## Mg₂AsCl (R3m)
DFT (PBE) results
remark: doubtful
shear modulus (Hill average): 6.91 GPa
Young's modulus (Hill average): 19.07 GPa
elastic constant C11: 56.31 GPa
elastic constant C12: 43.82 GPa
elastic constant C13: 14.02 GPa
elastic constant C33: 23.92 GPa

## TiAlO3 (R3c)
MACE-MPA-0 (machine-learned potential) results
shear modulus (Hill average): 81.16 GPa
Young's modulus (Hill average): 214.1 GPa
elastic constant C11: 355.0 GPa
elastic constant C12: 187.1 GPa
elastic constant C13: 118.8 GPa
elastic constant C33: 260.8 GPa

## HfTaSi4 (F222)
PET-OMat-S (machine-learned potential) results
shear modulus (Hill average): 105.9 GPa
Young's modulus (Hill average): 260.3 GPa

## FePI (Pmn2₁)
MACE-MPA-0 (machine-learned potential) results
remark: doubtful: it relaxed to a cell whose proportions differ from the given one's by over 8%
shear modulus (Hill average): 24.29 GPa
Young's modulus (Hill average): 61.93 GPa
Poisson's ratio (Hill average): 0.275
longitudinal speed of sound in a polycrystal: 3.590 km/s
transverse speed of sound in a polycrystal: 2.002 km/s
elastic Debye temperature: 246.5 K

## alpha-Al
PET-OMat-S (machine-learned potential) results
shear modulus (Hill average): 26.71 GPa
Young's modulus (Hill average): 71.72 GPa
Poisson's ratio (Hill average): 0.343
longitudinal speed of sound in a polycrystal: 6.397 km/s
transverse speed of sound in a polycrystal: 3.129 km/s
elastic Debye temperature: 411.6 K
experiment: shear modulus = 25 GPa (fcc, 298 K), Young's modulus = 69 GPa (bulk), Poisson's ratio = 0.33 (>99.5% pure), longitudinal speed of sound = 6.26 km/s (polycrystal, 293 K), transverse speed of sound = 3111 m/s (293 K), Debye temperature = 420 K (approximate value)

## BaCaSn₂O₆ (Fm3̄m)
DFT (PBEsol) results
shear modulus (Hill average): 94.18 GPa
Young's modulus (Hill average): 235.1 GPa
elastic constant C11: 298.4 GPa
elastic constant C12: 84.06 GPa
elastic constant C44: 86.39 GPa

## MgCdZn₃Se₅ (R3m)
MACE-MPA-0+D3(BJ) (machine-learned potential) results
shear modulus (Hill average): 19.01 GPa
Young's modulus (Hill average): 51.22 GPa
elastic constant C11: 88.30 GPa
elastic constant C12: 41.52 GPa
elastic constant C13: 35.98 GPa
elastic constant C33: 100.1 GPa

## CuGaTe₂ (P4/mmm)
PET-MAD-S 1.6 (machine-learned potential) results
shear modulus (Hill average): 28.07 GPa
Young's modulus (Hill average): 73.00 GPa
energy relative to the I-42d structure: 283.7 meV/atom
Poisson's ratio (Hill average): 0.300
longitudinal speed of sound in a polycrystal: 3.726 km/s
transverse speed of sound in a polycrystal: 1.991 km/s
experiment: CuGaTe2 (I-42d): longitudinal speed of sound = 3.98 km/s (roughly, by ultrasonic pulses), transverse speed of sound = 2.072 km/s; CuGaTe2 (chalcopyrite, I-42d): Young's modulus = 60.4 GPa (ultrasound)

## wurtzite Si₀.₅Ge₀.₅ (P6₃mc)
GFN1-xTB (tight binding) results
shear modulus (Hill average): 37.98 GPa
Young's modulus (Hill average): 97.62 GPa
energy relative to the P3m1 structure: 15.80 meV/atom

## Hf₂Zr₂CN₃ (P6̄m2)
PET-OMat-S (machine-learned potential) results
shear modulus (Hill average): 110.9 GPa
Young's modulus (Hill average): 283.0 GPa
elastic constant C11: 384.3 GPa
elastic constant C12: 94.13 GPa
elastic constant C13: 120.4 GPa
elastic constant C33: 473.2 GPa

## CdI2-type HfSe₂
PET-MAD-S 1.6+D3(BJ) (machine-learned potential) results
shear modulus (Hill average): 27.80 GPa
Young's modulus (Hill average): 67.90 GPa
elastic constant C11: 116.7 GPa
elastic constant C12: 22.64 GPa
elastic constant C13: 11.10 GPa
elastic constant C33: 62.23 GPa

## GaY₂N₃ (P3m1)
MACE-MPA-0 (machine-learned potential) results
shear modulus (Hill average): 40.36 GPa
Young's modulus (Hill average): 107.3 GPa
elastic constant C11: 165.3 GPa
elastic constant C12: 95.65 GPa
elastic constant C13: 79.48 GPa
elastic constant C33: 122.9 GPa

## GeSb (Fm3̄m)
PET-OMat-S (machine-learned potential) results
shear modulus (Hill average): 19.42 GPa
Young's modulus (Hill average): 53.06 GPa
elastic constant C11: 125.5 GPa
elastic constant C12: 36.09 GPa
elastic constant C44: 10.25 GPa
Poisson's ratio (Hill average): 0.366

## RuCo₂PdSi₈ (P2/m)
MACE-MPA-0 (machine-learned potential) results
shear modulus (Hill average): 35.57 GPa
Young's modulus (Hill average): 99.62 GPa
Poisson's ratio (Hill average): 0.400
longitudinal speed of sound in a polycrystal: 6.333 km/s
transverse speed of sound in a polycrystal: 2.582 km/s
elastic Debye temperature: 358.8 K

## LaIn₂N₃ (P3̄m1)
PET-OMAD-S (machine-learned potential) results
shear modulus (Hill average): 95.99 GPa
Young's modulus (Hill average): 237.1 GPa
elastic constant C11: 297.5 GPa
elastic constant C12: 102.2 GPa
elastic constant C13: 37.02 GPa
elastic constant C33: 395.9 GPa

## ordered ZnSe₀.₄Te₀.₆ (R3m)
PET-OMat-S (machine-learned potential) results
shear modulus (Hill average): 22.40 GPa
Young's modulus (Hill average): 57.83 GPa
elastic constant C11: 81.17 GPa
elastic constant C12: 30.78 GPa
elastic constant C13: 25.41 GPa
elastic constant C33: 88.76 GPa

## bct Sn (I4/mmm)
PET-MAD-S 1.6 (machine-learned potential) results
shear modulus (Hill average): 6.68 GPa
Young's modulus (Hill average): 19.14 GPa
elastic constant C11: 52.89 GPa
elastic constant C12: 37.86 GPa
elastic constant C13: 47.52 GPa
elastic constant C33: 76.91 GPa
experiment: Sn (I41/amd): Young's modulus = 50 GPa (293 K, annealed); Sn (β, I41/amd): shear modulus = 18 GPa

## Cu₆SnSb (Pmm2)
PET-OMAD-S (machine-learned potential) results
shear modulus (Hill average): 33.78 GPa
Young's modulus (Hill average): 91.75 GPa

## LiBr (Fm3̄m), on the lattice of LiCl
DFT (PBE) results
shear modulus (Hill average): 33.92 GPa
Young's modulus (Hill average): 85.32 GPa
Poisson's ratio (Hill average): 0.258
longitudinal speed of sound in a polycrystal: 4.991 km/s
transverse speed of sound in a polycrystal: 2.852 km/s
experiment: unstrained LiBr (NaCl structure, Fm-3m): Young's modulus = 37.67 GPa (polycrystal, 298 K, Voigt-Reuss-Hill average of single-crystal constants, from single-crystal elastic constants); unstrained LiBr (rock salt, Fm-3m): shear modulus = 14.7 GPa (300 K, Hill average of single-crystal elastic constants, ultrasonic pulse), Poisson's ratio = 0.259 (300 K, Hill average of single-crystal elastic constants, ultrasonic pulse), longitudinal speed of sound = 3.613 km/s (300 K, Hill average of single-crystal elastic constants, ultrasonic pulse), transverse speed of sound = 2.083 km/s (295 K, Hill average of single-crystal elastic constants, ultrasonic pulse)

## Ge2SeTe (R-3m)
DFT (PBE) results
shear modulus (Hill average): 42.79 GPa
Young's modulus (Hill average): 101.4 GPa
elastic constant C11: 107.7 GPa
elastic constant C12: 20.13 GPa
elastic constant C13: 34.02 GPa

## Al₃P₂As (P3m1)
PET-OMAD-S (machine-learned potential) results
shear modulus (Hill average): 40.09 GPa
Young's modulus (Hill average): 102.7 GPa
elastic constant C11: 140.3 GPa
elastic constant C12: 52.10 GPa
elastic constant C13: 42.14 GPa
elastic constant C33: 147.6 GPa

## B1 TiC
SevenNet-0 (machine-learned potential) results
shear modulus (Hill average): 160.2 GPa
Young's modulus (Hill average): 401.6 GPa
elastic constant C11: 553.8 GPa
elastic constant C12: 130.4 GPa
elastic constant C44: 132.8 GPa
Poisson's ratio (Hill average): 0.253
experiment: shear modulus = 178 GPa (ceramic, 96% dense, pulse-echo ultrasonic), Young's modulus = 451 GPa (fcc), C11 = 512 GPa (single crystal), C12 = 113 GPa (NaCl structure), C44 = 177 GPa (single crystal), Poisson's ratio = 0.19

## Hg₃S₂Te (P3m1)
SevenNet-0 (machine-learned potential) results
shear modulus (Hill average): 8.84 GPa
Young's modulus (Hill average): 24.68 GPa
elastic constant C11: 52.13 GPa
elastic constant C12: 31.02 GPa
elastic constant C13: 31.78 GPa
elastic constant C33: 68.13 GPa

## ordered Ba₀.₇₅Sr₀.₂₅O (Pm3̄m)
PET-OMat-S (machine-learned potential) results
shear modulus (Hill average): 38.16 GPa
Young's modulus (Hill average): 96.76 GPa
elastic constant C11: 124.3 GPa
elastic constant C12: 42.05 GPa
elastic constant C44: 36.32 GPa
Poisson's ratio (Hill average): 0.268

## ordered In₀.₇₅Al₀.₂₅N (P3m1)
DFT (PBE) results
shear modulus (Hill average): 57.06 GPa
Young's modulus (Hill average): 148.8 GPa
elastic constant C11: 203.3 GPa
elastic constant C12: 89.06 GPa
elastic constant C13: 79.22 GPa

## InGa2Sb3 (Imm2), at 1 GPa
DFT (PBEsol) results
remark: doubtful
shear modulus (Hill average): 25.47 GPa
Young's modulus (Hill average): 65.78 GPa
Poisson's ratio (Hill average): 0.291
longitudinal speed of sound in a polycrystal: 3.881 km/s
transverse speed of sound in a polycrystal: 2.107 km/s
elastic Debye temperature: 225.5 K

## RuCoNi (P3m1)
MACE-MPA-0 (machine-learned potential) results
shear modulus (Hill average): 124.5 GPa
Young's modulus (Hill average): 315.9 GPa
elastic constant C11: 435.1 GPa
elastic constant C12: 163.2 GPa
elastic constant C13: 117.4 GPa
elastic constant C33: 394.6 GPa

## Ga2PAs (R3m)
GFN1-xTB (tight binding) results
shear modulus (Hill average): 33.65 GPa
Young's modulus (Hill average): 85.57 GPa
elastic constant C11: 112.5 GPa
elastic constant C12: 41.01 GPa
elastic constant C13: 33.25 GPa
elastic constant C33: 121.6 GPa

## Ti2NBr (P-6m2)
PET-OMat-S (machine-learned potential) results
shear modulus (Hill average): 101.6 GPa
Young's modulus (Hill average): 238.7 GPa
elastic constant C11: 287.8 GPa
elastic constant C12: 64.27 GPa
elastic constant C13: 31.31 GPa
elastic constant C33: 272.8 GPa

## cubic Mg₂Ge
DFT (PBEsol) results
shear modulus (Hill average): 43.92 GPa
Young's modulus (Hill average): 103.1 GPa
elastic constant C11: 112.5 GPa
elastic constant C12: 22.79 GPa
elastic constant C44: 43.32 GPa
Poisson's ratio (Hill average): 0.174
experiment: shear modulus = 46.8 GPa (Voigt average from measured stiffnesses), C11 = 118 GPa (single crystal, 298 K, adiabatic), C12 = 23 GPa, C44 = 47 GPa (single crystal, 298 K, adiabatic)

## PbSnSSe (Pmm2)
DFT-LDA results
remark: doubtful
shear modulus (Hill average): 26.55 GPa
Young's modulus (Hill average): 68.11 GPa
Poisson's ratio (Hill average): 0.283
longitudinal speed of sound in a polycrystal: 3.508 km/s
transverse speed of sound in a polycrystal: 1.931 km/s
elastic Debye temperature: 217.8 K

## AuCu₃Sn₄ (C2/m)
PET-OMAD-S (machine-learned potential) results
shear modulus (Hill average): 30.64 GPa
Young's modulus (Hill average): 82.19 GPa
Poisson's ratio (Hill average): 0.341
longitudinal speed of sound in a polycrystal: 3.705 km/s
transverse speed of sound in a polycrystal: 1.818 km/s
elastic Debye temperature: 226.6 K